Simulation summary

When KCdGeO3F (P-6m2) is calculated with vdW-DF, the computed bandgap is 1.07 eV. We ran HSE on Sn3Te4 (P21/c) and found that its computed bandgap is 0.00 eV. We ran HSE on Pd3Y2Zn (P4/mmm) (-1% (001) biaxial strain) and found that its computed bandgap is 0.00 eV. When Nb2SrO6 (P-31m) (-2.4% equibiaxial strain in (0001), other strain components zero) is calculated with DD-r²SCANH, the computed bandgap is 6.34 eV. Measurements on unstrained Nb2SrO6 (P21/c) find a band gap of 4.18 eV (powder, UV-vis diffuse reflectance absorption edge).